Simulation summary

Q: What does r²SCAN give for La5PAs4 (Immm)?
A: The ΔE$_f$ is -1.84 eV atom⁻¹.

Q: What does WC give for Y$_5$Zn (P4/mmm, no. 123) (remark: doubtful: it includes the strain energy of another functional's geometry)?
A: The ΔE$_f$ is -0.09 eV atom⁻¹.

Task: estimate the HSE06 result for Cu$_2$MgSnTe$_4$ (P$\bar{4}$2m, no. 111).
Answer: ΔE$_f$ -0.44 eV atom⁻¹

Q: What does PET-MAD-S 1.6 (machine-learned potential) give for As$_2$AuTi$_6$ (P$\bar{6}$2m, no. 189)?
A: The ΔE$_f$ is -0.67 eV atom⁻¹.

Task: estimate the SG4 result for MoS$_2$SeTe$_5$VW$_2$ (P1, no. 1) (remark: doubtful: it includes the strain energy of another functional's geometry).
Answer: ΔE$_f$ -0.41 eV atom⁻¹

Q: What does r2SCAN+SOC give for ordered Hf$_{1.5}$Zr$_{0.5}$MoSi$_2$ (Amm2, no. 38)?
A: The ΔE$_f$ is -0.82 eV atom⁻¹.

Task: estimate the PET-OMat-S (machine-learned potential) result for BiCaNa$_3$Sb$_2$Sr$_2$ (Amm2, no. 38).
Answer: ΔE$_f$ -0.77 eV atom⁻¹

Q: What does PBEsol give for La3Rh2CuIn3 (P-62m)?
A: The ΔE$_f$ is -0.63 eV atom⁻¹.

Task: estimate the rev-vdW-DF2 result for a freestanding sheet of IrPt$_2$S$_6$ (C2/m, no. 12) (1 layer).
Answer: ΔE$_f$ -0.39 eV atom⁻¹

Q: What does r²SCAN give for In$_2$Pd$_9$Ta (I4/mmm, no. 139)?
A: The ΔE$_f$ is -0.52 eV atom⁻¹.

Task: estimate the r²SCAN result for Ba$_2$F$_6$Mg (P$\bar{3}$m1, no. 164).
Answer: ΔE$_f$ -4.07 eV atom⁻¹

Q: What does rMS-RPBEl give for ordered Cs$_{0.5}$Rb$_{0.5}$Na$_2$As$_{0.25}$P$_{0.75}$ (Fmm2, no. 42) (remark: doubtful: it includes the strain energy of another functional's geometry)?
A: The ΔE$_f$ is -0.28 eV atom⁻¹.

Q: What does LDA give for AgSe$_2$Y (P$\bar{4}$2$_1$m, no. 113) (remark: doubtful: it includes the strain energy of another functional's geometry)?
A: The ΔE$_f$ is -1.25 eV atom⁻¹.

Task: estimate the SCAN result for AsBiP$_2$Sb$_2$Sc$_6$ (C2/m, no. 12) (remark: doubtful: it includes the strain energy of another functional's geometry).
Answer: ΔE$_f$ -1.27 eV atom⁻¹

Task: estimate the MACE-MPA-0 (machine-learned potential) result for Al$_2$Ba$_2$O$_9$SrTi (P$\bar{3}$m1, no. 164).
Answer: ΔE$_f$ -2.87 eV atom⁻¹

Q: What does LDA give for O$_8$Sn$_3$Sr$_2$ (C2/m, no. 12) (remark: doubtful: it includes the strain energy of another functional's geometry)?
A: The ΔE$_f$ is -2.45 eV atom⁻¹.

Task: estimate the LDA result for ordered In$_{0.25}$Al$_{0.75}$As$_{0.5}$Sb$_{0.5}$ (R3m, no. 160) (remark: doubtful: it includes the strain energy of another functional's geometry).
Answer: ΔE$_f$ -0.25 eV atom⁻¹

Task: estimate the PBEsol result for Ge$_4$SiSn (Cm, no. 8).
Answer: ΔE$_f$ 0.05 eV atom⁻¹

Q: What does PBEsol+D3(BJ) give for andalusite (Al$_2$O$_5$Si) (remark: doubtful: it includes the strain energy of another functional's geometry)?
A: The ΔE$_f$ is -3.08 eV atom⁻¹.
Measurements on Al2O5Si (Pnnm) find a formation enthalpy of -3.358 eV/atom (298 K, NIST-JANAF thermochemical tables).

Task: estimate the PET-OMAD-S+D3(BJ) (machine-learned potential) result for Cd$_5$HgSe$_6$ (P31m, no. 157).
Answer: ΔE$_f$ -0.42 eV atom⁻¹

Task: estimate the PET-MAD-S 1.6 (machine-learned potential) result for Cs2Te3 (Immm).
Answer: ΔE$_f$ -0.92 eV atom⁻¹

Q: What does PET-OMat-S (machine-learned potential) give for Ag$_2$BaSe$_4$Si (I$\bar{4}$2m, no. 121)?
A: The ΔE$_f$ is -0.78 eV atom⁻¹.

Task: estimate the PBEsol result for Nb$_2$SnTi (F$\bar{4}$3m, no. 216).
Answer: ΔE$_f$ -0.20 eV atom⁻¹

Q: What does PBEsol give for F$_2$HTl (I4/mcm, no. 140)?
A: The ΔE$_f$ is -1.73 eV atom⁻¹.